DFT results

An As atom occupying a Se lattice site (AsSe) (site 4 of 6) in a sheet of PdZrWSe6 (sublattice concentration 1/18) was studied in r2SCAN meta-GGA, where its a equals 3.431 Å, its cell parameter along the b axis equals 19.02 Å, its thickness d from the bottommost to the topmost atom equals 4.093 Å and its change in the in-plane area per atom equals -0.336 %. Within r2SCAN meta-GGA, Cd substituting for Zn in Cu2ZnO4 (I41/amd) (1 in 4) (remark: not the ground state) is found to have an a of 5.894 Å, a c-axis lattice parameter of 8.367 Å, an average of the 4 shortest interatomic distances from the doping site of 2.098 Å and a lattice volume change on a per-atom basis of 2.876 %. BaZnCdGa2 (C2, no. 5) was studied in r2SCAN meta-GGA, where its a equals 6.470 Å, its cell parameter along the b axis equals 11.25 Å, its c-axis lattice parameter equals 4.544 Å, its mass per unit volume equals 6.412 g cm⁻³, its mean distance to the closest neighbouring atom equals 2.834 Å and its mean nearest-neighbour (NN) distance of zinc for a coordination number of 5 equals 2.707 Å. Within r2SCAN meta-GGA, W2C (tungsten hemicarbide) (Pbcn, no. 60) is found to have an a of 4.721 Å, a cell parameter along the b axis of 6.077 Å and a c-axis lattice parameter of 5.203 Å. When it is measured, a = 4.719, b = 6.017, c = 5.181 Å (single crystal, single-crystal X-ray diffraction, on the paper's own axes). Within r2SCAN meta-GGA, a S atom occupying a Se lattice site (SSe) (site 2 of 2) in Mg2Cd2Se3Te (C2, no. 5) (sublattice concentration 1/12) is found to have an a of 13.69 Å, a cell parameter along the b axis of 6.140 Å, a c-axis lattice parameter of 6.138 Å, an average of the 4 shortest interatomic distances from the doping site of 2.537 Å and a lattice volume change on a per-atom basis of -0.844 %. Within r2SCAN meta-GGA, Nb6Mn3O11 (P-3m1, no. 164) (remark: not the ground state) is found to have an a of 6.080 Å and a c-axis lattice parameter of 7.628 Å. In the lab, it shows a = 6.08, c = 7.627 Å (single crystal, single-crystal X-ray diffraction). Pb substituting for Sn in MgGa2SnN4 (I-42m) (1 in 4) was studied in r2SCAN meta-GGA, where its a equals 4.657 Å, its c-axis lattice parameter equals 9.391 Å, its average of the 4 shortest interatomic distances from the doping site equals 2.164 Å and its lattice volume change on a per-atom basis equals 1.016 %. Fe3Si (Fm-3m) was studied in DFT (PBEsol), where its a equals 5.529 Å. Experimentally, it has a = 5.653 Å (D0_3). Within r2SCAN meta-GGA, Zn4S2SeTe (I-4) is found to have an a of 5.641 Å and a c-axis lattice parameter of 11.26 Å. Co3CuAl4 (P2/m) was studied in r2SCAN meta-GGA, where its a equals 4.064 Å, its cell parameter along the b axis equals 2.802 Å, its c-axis lattice parameter equals 8.417 Å, its mass per unit volume equals 6.093 g cm⁻³, its mean distance to the closest neighbouring atom equals 2.440 Å and its ∠(a, c) of the conventional cell equals 97.94 degrees. Within r2SCAN meta-GGA, a W atom occupying a Cd lattice site (WCd) in stannite Cu2CdSiTe4 (I-42m, no. 121) (sublattice concentration 1/4) is found to have an a of 6.125 Å, a c-axis lattice parameter of 11.86 Å, an average of the 4 shortest interatomic distances from the doping site of 2.627 Å and a lattice volume change on a per-atom basis of -0.643 %. A Pb atom occupying a vanadium lattice site (Pb_V) in CaV2O5 (P2_1/m, no. 11) (sublattice concentration 1/8) was studied in HSE06 hybrid DFT, where its a equals 5.133 Å, its cell parameter along the b axis equals 3.621 Å, its c-axis lattice parameter equals 11.36 Å, its mean nearest-neighbor distance d_NN of the dopant site equals 2.175 Å and its lattice volume change on a per-atom basis equals 4.153 %. Bi2Se3 (dibismuth triselenide) (R-3c, no. 167) was studied in HSE06 hybrid DFT, where its a equals 7.472 Å, its c-axis lattice parameter equals 19.53 Å, its mass per unit volume equals 6.908 g cm⁻³, its mean distance to the closest neighbouring atom equals 2.883 Å and its separation of the closest pair of atoms equals 2.883 Å. Experiment gives Bi2Se3 (rhombohedral, R-3m) a density of 7.66 g/cm³ (293 K). Within r2SCAN meta-GGA, AuNiSb (F-43m) is found to have an a of 6.032 Å, a mass per unit volume of 11.42 g cm⁻³, a mean distance to the closest neighbouring atom of 2.612 Å and a separation of the closest pair of atoms of 2.612 Å. Within HSE06 hybrid DFT, a Br atom occupying an I lattice site (BrI) in SrH4O2I2 (C2/m, no. 12) (sublattice concentration 1/6) is found to have an a of 10.70 Å, a cell parameter along the b axis of 9.847 Å, a c-axis lattice parameter of 4.797 Å, an average of the 2 shortest interatomic distances from the doping site of 2.532 Å and a lattice volume change on a per-atom basis of -2.649 %. AlGa2PAs2 (C2/m, no. 12) was studied in r2SCAN meta-GGA, where its a equals 6.378 Å, its cell parameter along the b axis equals 11.31 Å, its c-axis lattice parameter equals 3.675 Å, its mass per unit volume equals 5.325 g cm⁻³, its mean distance to the closest neighbouring atom equals 2.579 Å and its mean nearest-neighbour (NN) distance of aluminum for a coordination number of 6 equals 2.612 Å. C54-titanium disilicide was studied in r2SCAN meta-GGA, where its a equals 4.777 Å, its cell parameter along the b axis equals 8.221 Å and its c-axis lattice parameter equals 8.529 Å. Experimentally, it has a = 4.8, b = 8.268, c = 8.552 Å (diffraction, on the paper's own axes). TaW2SnS8 (Cm, no. 8) was studied in r2SCAN+D3(BJ), where its a equals 12.38 Å, its cell parameter along the b axis equals 3.295 Å, its c-axis lattice parameter equals 11.64 Å, its mass per unit volume equals 6.546 g cm⁻³, its mean distance to the closest neighbouring atom equals 2.440 Å and its ∠(a, c) of the conventional cell equals 99.17 degrees. Within r2SCAN+D3(BJ), As substituting for Se (site 1 of 3) in MoSSe (P3m1) (8.33% As) is found to have an a of 3.241 Å, a c-axis lattice parameter of 18.74 Å, an average of the 3 shortest interatomic distances from the doping site of 2.516 Å and a lattice volume change on a per-atom basis of -0.816 %. Tl2SeCl2Br4 (I4/m, no. 87) was studied in DFT (PBEsol), where its a equals 7.214 Å, its c-axis lattice parameter equals 9.827 Å, its mass per unit volume equals 5.703 g cm⁻³, its mean distance to the closest neighbouring atom equals 2.709 Å and its separation of the closest pair of atoms equals 2.393 Å. Within r2SCAN meta-GGA, Pd2In (Pnma) is found to have an a of 5.674 Å, a cell parameter along the b axis of 4.222 Å, a c-axis lattice parameter of 8.274 Å, a mass per unit volume of 10.98 g cm⁻³, a mean distance to the closest neighbouring atom of 2.727 Å and a separation of the closest pair of atoms of 2.715 Å. Within DFT (PBEsol), a (110) film of RhPt2Al3 (about 8 Å thick) is found to have an a of 4.117 Å, a cell parameter along the b axis of 9.865 Å, a mean distance to the closest neighbouring atom of 2.571 Å and a thickness d from the bottommost to the topmost atom of 6.401 Å. MgHf2Pd9 (P4/mmm, no. 123) was studied in r2SCAN meta-GGA, where its a equals 3.971 Å and its c-axis lattice parameter equals 11.89 Å. Within r2SCAN meta-GGA, Ag2MnAlS4 (C2) is found to have an a of 7.975 Å, a cell parameter along the b axis of 10.79 Å, a c-axis lattice parameter of 5.639 Å, a mass per unit volume of 4.117 g cm⁻³, a mean distance to the closest neighbouring atom of 2.334 Å and a mean nearest-neighbour (NN) distance of manganese for a coordination number of 4 of 2.349 Å. Within HSE06 hybrid DFT, MgHg3S4 (P-4m2, no. 115) is found to have an a of 4.157 Å, a mass per unit volume of 6.226 g cm⁻³, a mean distance to the closest neighbouring atom of 2.525 Å and a mean nearest-neighbour (NN) distance of mercury for a coordination number of 4 of 2.565 Å. Pb substituting for Sb in CuSbSnS4 (Imma) (1 in 4) was studied in DFT (PBEsol), where its a equals 7.420 Å, its cell parameter along the b axis equals 7.648 Å, its c-axis lattice parameter equals 10.55 Å, its average of the 6 shortest interatomic distances from the doping site equals 2.800 Å and its lattice volume change on a per-atom basis equals 0.491 %. Within HSE06 hybrid DFT, TiMnCoGe (F-43m, no. 216) is found to have an a of 5.748 Å, a mass per unit volume of 8.197 g cm⁻³, a mean distance to the closest neighbouring atom of 2.489 Å and a mean nearest-neighbour (NN) distance of germanium for a coordination number of 8 of 2.489 Å. CdHgO2 (R-3m) was studied in HSE06 hybrid DFT, where its a equals 3.531 Å, its c-axis lattice parameter equals 18.71 Å, its mass per unit volume equals 8.505 g cm⁻³, its mean distance to the closest neighbouring atom equals 2.069 Å and its separation of the closest pair of atoms equals 1.980 Å. Nb substituting for Hf in HfPtSi (Pnma) (1 in 8) was studied in r2SCAN meta-GGA, where its a equals 6.540 Å, its cell parameter along the b axis equals 3.883 Å, its c-axis lattice parameter equals 7.508 Å, its average of the 15 shortest interatomic distances from the doping site equals 3.015 Å and its lattice volume change on a per-atom basis equals -0.691 %. A Se atom occupying a B lattice site (SeB) in AlB2-type yttrium diboride (P6/mmm, no. 191) (sublattice concentration 1/36) was studied in r2SCAN meta-GGA, where its a equals 3.309 Å, its c-axis lattice parameter equals 3.900 Å, its average of the 3 shortest interatomic distances from the doping site equals 2.198 Å and its lattice volume change on a per-atom basis equals 1.452 %. Ca2YCu2 (P4/mbm, no. 127) was studied in r2SCAN meta-GGA, where its a equals 7.448 Å and its c-axis lattice parameter equals 4.515 Å. InGa3As4 (Pmm2) was studied in r2SCAN meta-GGA, where its a equals 4.080 Å, its cell parameter along the b axis equals 8.180 Å and its c-axis lattice parameter equals 5.774 Å.